Crystal & Space group & Case & Functional & Result & experiment \\
\hline
AuRhO$_2$ & #166 & under +3.6% shear between [1$\bar{1}$00] and [0001] & DFT-PBEsol & lowest photon energy hν with α ≥ 10 μm⁻¹ 1.215 eV; spectral reflectance at 589 nm 39.26 %; refractive index at 589 nm 3.069; imaginary refractive index (589 nm) 1.911; refractive index at 193 nm 1.859; imaginary refractive index (193 nm) 1.313 & - \\
NiTi & P-3 & -1% biaxial strain in the (0001) plane & DFT-r2SCAN & volume per atom 13.3 Å³/atom & unstrained NiTi (P-3): volume 13.66 Å³/atom (diffraction) \\